Within PET-OMAD-S (machine-learned potential), Ga3Bi3Te4Se2 in P-1 (remark: without LO-TO splitting) is found to have a top optical phonon of 128 cm⁻¹.
Within MACE-MPA-0 (machine-learned potential), Sr3NbSn2O9 in P-3m1 (remark: without LO-TO splitting) is found to have a top optical phonon of 658 cm⁻¹.
MgCa2F6 in I4/mmm was studied in GGA-PBEsol (remark: without LO-TO splitting), where its top optical phonon equals 640 cm⁻¹.
AuAlBa2 in Amm2 was studied in MACE-MPA-0 (machine-learned potential) (remark: without LO-TO splitting), where its top optical phonon equals 242 cm⁻¹.
Au2YGe2 in I4/mmm (P = 6 GPa) was studied in r²SCAN (remark: without LO-TO splitting), where its top optical phonon equals 316 cm⁻¹.
Within HSE, Cu5Ta in P4/mmm (remark: without LO-TO splitting) is found to have a top optical phonon of 233 cm⁻¹.
Within r²SCAN, Sc5Nb2O12 in C2/m (remark: without LO-TO splitting) is found to have a top optical phonon of 786 cm⁻¹.
Within PET-OMat-S (machine-learned potential), ZnPtAuSc in F-43m (remark: without LO-TO splitting) is found to have a top optical phonon of 220 cm⁻¹.
Within PET-OMAD-S (machine-learned potential), WBaAs3 in C2/m (remark: without LO-TO splitting) is found to have a top optical phonon of 280 cm⁻¹.
Cu3Au-type CdPt3 ((001) biaxial strain, ε = +1.6%) was studied in GGA-PBEsol (remark: without LO-TO splitting), where its top optical phonon equals 192 cm⁻¹.
Pd2Ta5 in I4/mmm was studied in SevenNet-0 (machine-learned potential) (remark: without LO-TO splitting), where its top optical phonon equals 166 cm⁻¹.
Within HSE, rock-salt ZnO (-1% axial strain in the [001] direction) (remark: without LO-TO splitting) is found to have a top optical phonon of 271 cm⁻¹. As measured, ZnO (P63mc) has a highest zone-centre phonon of 552 cm⁻¹ (the silent B1 mode, at 10 K, by inelastic neutron scattering, on a single crystal).
Within GGA-PBEsol, MnPbF6 in R-3 (remark: without LO-TO splitting) is found to have a top optical phonon of 587 cm⁻¹.
Within SOGGA11, TiCu2Al in F-43m (remark: without LO-TO splitting) is found to have a top optical phonon of 318 cm⁻¹.
Within PET-OMat-S (machine-learned potential), ZnLaRu2Ge2 in P4mm (remark: without LO-TO splitting) is found to have a top optical phonon of 270 cm⁻¹.
Within HSE, H4NF in P-43m (+1.5% [110]/[001] shear strain) (remark: without LO-TO splitting) is found to have a top optical phonon of 3222 cm⁻¹. Experiment gives unstrained H4NF (P63mc) a highest zone-centre phonon of 2876 cm⁻¹ (powder, Raman spectroscopy).